| Compound | Symmetry | System | Theory | Remark | Result | measured |
|---|---|---|---|---|---|---|
| As₅GaIn₄ | Imm2 | - | PET-OMat-S (machine-learned potential) | - | ΔHf -0.25 eV/atom | - |
| Ni₈Sn | I4/mmm | - | GGA-PBEsol | - | ΔHf -0.06 eV/atom | - |
| HfTiSi2S8 | I-4m2 | -2.25% uniaxial strain along [100] | r²SCAN+D3(BJ)-ATM | - | minimum optical phonon frequency ω_min at the Γ point (imaginary modes negative) -62.86 cm^-1; mean electronic dielectric constant ε∞ 9.657; mean long-wavelength refractive index 3.108 | - |
| TiAg2Ga | P63/mmc | - | r²SCAN | - | calculated energy gap 0.00 eV | - |
| ZrGeO₄ (zirconium germanate) | Cmmm | +0.75% biaxial strain in the (001) plane | r²SCAN | - | strain energy Es 1.219 meV per atom; average in-plane stress (σxx + σyy)/2 (tensile > 0) 2.832 GPa | - |
| AlMoRu | I4mm | - | GGA-PBEsol | - | single-crystal elastic constant C13 188.9 GPa; single-crystal elastic constant C33 293.3 GPa; single-crystal elastic constant C44 164.3 GPa; intraband plasma frequency ωp (isotropic average) 4.611 eV; ab-plane unscreened plasma frequency 4.724 eV; Drude plasma energy ħω_p along the c axis 4.376 eV | - |
| Ba₄PSb | P4/mmm | - | MACE-MPA-0 (machine-learned potential) | - | ΔHf -0.80 eV/atom | - |
| BiMnRu₂ | Fm3̄m | - | SevenNet-0 (machine-learned potential) | - | cell volume per atom 16.2 A^3/atom | - |
| VB4 | Immm | - | AM05 | - | cell volume per atom 7.7 A^3/atom | - |
| AlGa₃P₂Sb₂ | P3m1 | on the lattice of Ga3AlP2As2 | r²SCAN | - | calculated smallest direct gap 0.150 eV | - |
| Cd₂HgTe₆Zn₃ | P3m1 | - | PET-OMat-S (machine-learned potential) | - | cell volume per atom 33.0 A^3/atom | - |
| IrRuSe₆Sr | P312 | - | r²SCAN | without LO-TO splitting | ω_max(Γ) 219 cm^-1 | - |
| In₃ScSe₆Y₂ | C2/m | - | GGA-PBEsol | doubtful: it relaxed to a cell whose proportions differ from the given one's by over 8% | ΔHf -1.25 eV/atom | - |
| Bi₂Te₃ (bismuth(III) telluride) | C2/m | - | HISS | - | calculated energy gap 1.18 eV | Bi2Te3 (R-3m): band gap = 0.15 eV (300 K, optical absorption edge) |
| GdIr2Si2 | I4/mmm | - | HSEsol | - | D(E) averaged from about 0.4 eV below to about 0.4 eV above EF 0.245 states/eV per atom; maximum atom-resolved spin moment 7.139 μB | - |
| TeO₃ (tellurium trioxide) | R3̄c | +1.6% uniaxial strain along [0001], other dimensions held | r²SCAN | - | strain energy Es 2.448 meV per atom; axial stress under uniaxial loading (tensile positive) 4.764 GPa | - |
| BrCl₃Sn | Pmn2₁ | - | r²SCAN+SOC | - | calculated energy gap 3.29 eV | - |
| AlLaPt₂ | R3̄m | - | HSE | without LO-TO splitting | ω_max(Γ) 306 cm^-1 | - |
| GaIn₂N₃ | P3m1 | - | r²SCAN | - | calculated smallest direct gap 0.219 eV | - |
| AgAu₂ISe₃Te | Cm | +3% uniaxial strain along [001], other dimensions held | r²SCAN | - | ⟨dNN⟩ 2.563 Å; minimum first-shell distance around Au 2.466 Å; longest Au bond length in the first coordination shell 3.415 Å | - |
| Cd4HgSSe4 | R3m | +1.6% biaxial strain in the (0001) plane, other dimensions held | GGA-PBEsol | - | minimum optical phonon frequency ω_min at the Γ point (imaginary modes negative) 21.45 cm^-1 | - |
| Li2PdH4 | I4/mmm | - | EV93 | - | directionally averaged hole effective mass (harmonic mean) 1.446 m_e | - |
| AgCaP | P6₃/mmc | - | WC | doubtful: the gap is so narrow that the bands may be crossed or inverted | calculated smallest direct gap 0.050 eV | - |
| At₃La | Cmcm | - | r²SCAN+D3(BJ) | - | unit cell dimension a 4.497 Å; b 14.60 Å; lattice parameter c 10.40 Å; mass density 7.480 g/cm³; ⟨dNN⟩ 3.341 Å | - |
| CdPSb | C2 | - | HSE | - | ΔHf -0.07 eV/atom | - |
| L10 IrTa | - | +1% uniaxial strain along [100] | HSE | - | calculated energy gap 0.00 eV | - |
| FeLa₂NiO₆ | R3̄ | - | WC | - | magnetic moment 0.40 μ_B/atom | - |
| LaPZn₅ | P4/mmm | - | r²SCAN+SOC | - | ΔHf 0.02 eV/atom | - |
| HfN₃TiZr | Imm2 | on the lattice of ZrTiNbN3 | GGA-PBEsol | - | intrinsic resistivity at 300 K 15.4 μΩ cm | - |
| Hg₃Te₅Zn₂ | I4̄m2 | -1.2% uniaxial strain along [001] | PET-OMAD-S+D3(BJ) (machine-learned potential) | without LO-TO splitting | ω_max(Γ) 189 cm^-1 | - |
| Ba₃La₄Se₉ | R3 | - | AM05 | - | electron band mass 1.04 m_e | - |
| CaF₆Mn | R3̄ | +0.5% biaxial strain in the (0001) plane | r²SCAN | doubtful: it relaxed to a cell whose proportions differ from the given one's by over 8% | cell volume per atom 13.9 A^3/atom | - |